Compound  Space group  System  Functional  Remark  Result  experiment
ordered BaGa0.5Al0.5  R3m, No. 160  +4.5% isotropic strain within the (0001) plane  mBEEF  -  mean atomic volume 44.3 Å³ per atom  -
MoNiAl  Imma, No. 74  -  PET-OMat-S (machine-learned potential)  -  lowest zone-centre optic mode frequency (negative when imaginary) 111.3 1/cm  -
DyYTi4Co4  Cmmm, No. 65  -  DFT (PBEsol)  -  net magnetic moment μ 0.49 μB/atom  -
ordered Mg0.5Hg0.5O  Pmmn, No. 59  -  DFT (r2SCAN)  doubtful: two programs disagree under PBEsol  average nearest-neighbor distance 2.104 Å; b-axis length 4.173 Å; lattice constant c 7.410 Å; mean Hg-site bond distance (CN = 6) 2.566 Å  -
KPO3  R3m, No. 160  -  DFT (LDA)  -  orientationally averaged effective hole mass (harmonic average) 2.338 m0  -
Cu3GeN  Pm-3m  -  hybrid DFT (HSE06)  -  calculated energy gap 0.00 eV  -
MgIn2GeN4  I-42m, No. 121  -  DFT (r2SCAN)  -  mean atomic volume 13.6 Å³ per atom  -
BeMg4SSe4  R3m, No. 160  -  DFT (PBEsol)  -  lowest zone-centre optic mode frequency (negative when imaginary) 31.80 1/cm; average electronic part of the relative permittivity 4.923; directionally averaged long-wavelength refractive index 2.219; birefringence (n_e − n_o) -0.021  -
Ta5Ni2  I4/mmm, No. 139  -  DFT (PBEsol)  -  heat of formation -0.12 eV/atom  -
CuAl3P2Se2  P-4m2, No. 115  +1% isotropic strain within the (001) plane  DFT (PBEsol)  without LO-TO splitting  top zone-centre optical mode 437 1/cm  -
SrAgIn  Imm2, No. 44  -  DFT (r2SCAN)  -  longest center-to-vertex distance in the Ag coordination polyhedron 3.598 Å  -
BaRh2Mg3  P6/mmm, No. 191  -  SevenNet-0 (machine-learned potential)  doubtful: it relaxed to a cell whose proportions differ from the given one's by over 8%  mean atomic volume 22.4 Å³ per atom  -
ZnPbF6  R-3, No. 148  ε_[1-100] = +1%, uniaxial  mBJ  -  calculated minimum direct band gap 3.324 eV  -
In2GaAlSbP3  Pm  -  DFT (PBEsol)  -  heat of formation -0.25 eV/atom  -
MoSbBi  I4/mmm, No. 139  at 2 gigapascals  rVV10  -  dilatation ΔV/V -3.750 %  -
KCuSe  Cmcm, No. 63  -  PET-OMat-S (machine-learned potential)  -  heat of formation -0.66 eV/atom  -
Si3Te4  R-3m, No. 166  -  r2SCAN+rVV10  -  lowest zone-centre optic mode frequency (negative when imaginary) 37.65 1/cm  -
hexagonal Ga2S3  -  -  hybrid DFT (HSE06)  -  calculated energy gap 2.94 eV  Ga2S3 (α): band gap = 3.42 eV (77 K, transmission and reflectivity)
Rb  Im-3m  -  BEEF-vdW  -  mean atomic volume 93.8 Å³ per atom  volume = 88.37 Å³/atom (77 K, diffraction)
In2Al3N4Sb  R3m, No. 160  -  DFT (r2SCAN)  -  N(E) within ~0.2 eV of E_F 0.115 states/eV per atom  -
Pd4Ag4AlGa  Cmmm, No. 65  -  hybrid DFT (HSE06)  -  N(E) within ~0.4 eV of E_F 0.231 states/eV per atom; highest Γ-point phonon frequency of the simulation cell 294.7 1/cm; mixing enthalpy with respect to I4/mmm Pd2Ag2Al and I4/mmm Pd2Ag2Ga 0.057 meV atom⁻¹  -
Y3BiS4Se2  Pm, No. 6  -  rVV10  -  isotropic shear modulus μ (Hill approximation) 17.58 GPa; Hill-averaged Young's modulus 45.24 GPa; highest Γ-point phonon frequency of the simulation cell 283.7 1/cm; mixing enthalpy with respect to R-3m Bi2S2Se and R-3m Y2S2Se 5.733 meV atom⁻¹; Poisson's ratio (Voigt–Reuss–Hill average) 0.287  -
YInN2  I41/amd, No. 141  -  DFT (r2SCAN)  -  lowest zone-centre optic mode frequency (negative when imaginary) 120.2 1/cm; κ_l,avg (300 K) 9.625 W m-1 K-1; basal-plane (⊥ c) lattice thermal conductivity at room temperature 9.508 W m-1 K-1; c-axis component of the lattice thermal conductivity tensor at room temperature 9.860 W m-1 K-1; isotropic average of the lattice thermal conductivity tensor at room temperature in the absence of isotopic disorder 9.629 W m-1 K-1  -
Mg2SiO4  P-3m1, No. 164  +2% isotropic strain within the (0001) plane  hybrid DFT (HSE06)  -  calculated minimum direct band gap 6.453 eV  unstrained Mg2SiO4 (forsterite, Pnma): band gap = 7.8 eV
CaAgGaSe2S  P1, No. 1  -  GW (G₀W₀@r2SCAN)  -  calculated energy gap 2.42 eV  -
η-AuSn4  Ccce, No. 68  -  MACE-MPA-0 (machine-learned potential)  without LO-TO splitting  top zone-centre optical mode 122 1/cm  -
K4Na2Li2Te3Se  Fmm2, No. 42  -  DFT (PBEsol)  -  heat of formation -1.03 eV/atom  -
GaVO4  P2/c, No. 13  in the unit cell of GaTaO4  HSE06+BSE  -  E_b (lowest direct exciton) 0.325 eV; first bright exciton energy E_X 2.579 eV  -
Cs2BaCl4  I4/mmm, No. 139  -  PET-OMat-S (machine-learned potential)  -  mean atomic volume 46.1 Å³ per atom  -
AgInGeSe4  I-4, No. 82  -  DFT (PBEsol)  -  lowest zone-centre optic mode frequency (negative when imaginary) 48.40 1/cm  -
VW2B2  P4/mbm, No. 127  -  DFT (r2SCAN)  -  heat of formation -0.56 eV/atom  -
MgCaPt2Al2  P-3m1, No. 164  -  DFT (PBEsol)  -  heat of formation -0.86 eV/atom  -